- half-Heusler UPtSn: MACE-MPA-0 (machine-learned potential) mean atomic volume 25 Å3/atom; vs experiment: volume 24.14 Å³/atom (diffraction)